DFT results

crystal	symmetry	method	remark	magnetization M [μ_B/atom]	expt.
triclinic copper tungstate	-	revPBE+D3	in its own antiferromagnetic order	0.0	-
GdNi	Cmcm	B3LYP	-	3.6	saturation moment per atom = 3.7 μB (bulk magnetization)
cubic Fe2VSn	Fm-3m, No. 225	r2SCAN+D3	in its own antiferromagnetic order	0.0	-
orthorhombic Sr2(VO)3(SeO3)5	Pnma, No. 62	PBE+U	in its own antiferromagnetic order	0.0	-
tetragonal TiAu2	I4/mmm, No. 139	HSE	-	0.0	-
tetragonal La5Si3	I4/mcm, No. 140	LAK	-	0.1	-
Th3Si2	P4/mbm	GGA-PBEsol	-	0.0	-
perovskite europium manganite	-	optB86b-vdW	-	0.6	-
β-iron monoboride	Pnma, No. 62	revTPSS	-	0.6	saturation moment per atom = 0.56 μB (extrapolated to 0 K)
L12 ScRh3	-	r2SCAN+D4	-	0.0	-
hexagonal MnPtGa	P63/mmc	revPBE	in its own antiferromagnetic order	0.0	saturation moment per atom = 1.1 μB (single crystal, 2 K, SQUID-VSM magnetometry)
α-nickel(II) sulfide	-	GGA-PBEsol	-	0.0	-
titanium silicon carbide MAX phase	-	B3LYP	-	0.0	-
CeIr2	Fd-3m	GGA-PBEsol	-	0.0	-
CoGa2O4	Imma	HSE06+D3	in its own antiferromagnetic order	0.0	-
monoclinic MoF5 (molybdenum pentafluoride)	C2/m, No. 12	rVV10	-	0.0	-